## B2 RuSi
PET-OMAD-S (machine-learned potential) results
volume: 12.3 Å³/atom

## MgSiO3 (R3c), -2.4% uniaxial strain along [1-100]
DFT-PBEsol results
volume: 8.3 Å³/atom
expt.: unstrained MgSiO3 (Pbca): volume 10.39 Å³/atom (diffraction)

## In (Fm-3m)
DFT-PBE results
volume: 27.1 Å³/atom
expt.: In (I4/mmm): volume 26.14 Å³/atom (diffraction)

## ZnGeN$_2$ (P3m1)
PET-MAD-S 1.6+D3(BJ) (machine-learned potential) results
volume: 11.4 Å³/atom
expt.: ZnGeN2 (Pna21): volume 11.40 Å³/atom (diffraction)

## InGa5P3As3 (P3m1)
GFN1-xTB (tight binding) results
volume: 23.5 Å³/atom

## InCu$_3$Sr$_2$O$_7$ (Pmmm), at 4 GPa
DFT-PBEsol results
volume: 11.9 Å³/atom

## BaSr2Ru3O9 (Cmmm), -4.5% biaxial strain in the (100) plane
SevenNet-l3i5 (machine-learned potential) results
volume: 12.3 Å³/atom

## ThCr2Si2-type Pd$_2$SrSb$_2$, +1.5% biaxial strain in the (001) plane
DFT-PBE results
volume: 25.0 Å³/atom

## Zn$_3$Mg$_4$O$_7$ (Imm2)
MACE-MPA-0+D3(BJ) (machine-learned potential) results
volume: 9.6 Å³/atom

## PbGe$_3$ (P3m1)
PBE+D3(BJ) results
volume: 27.6 Å³/atom

## Cd$_2$SeTe (P3m1), -1% biaxial strain in the (11-20) plane
Stillinger-Weber (force field) results
volume: 30.4 Å³/atom

## Fe$_3$K$_5$O$_6$ (I-42d)
PBE+U results
volume: 18.8 Å³/atom

## LaNbO4 (P-4m2)
LAK results
volume: 13.0 Å³/atom
expt.: LaNbO4 (C2/c): volume 13.95 Å³/atom (diffraction)

## NiTl$_2$Si$_2$O$_6$ (Fdd2)
PBE+U results
volume: 16.1 Å³/atom

## InNaSe$_2$ (R-3m), +1.2% uniaxial strain along [1-100]
PET-OMat-S+D3(BJ) (machine-learned potential) results
volume: 23.8 Å³/atom
expt.: unstrained InNaSe2 (R-3m): volume 23.79 Å³/atom (diffraction)

## W$_4$Se$_3$Te$_5$ (Pm), +1% biaxial strain in the (001) plane
optB88-vdW results
volume: 25.6 Å³/atom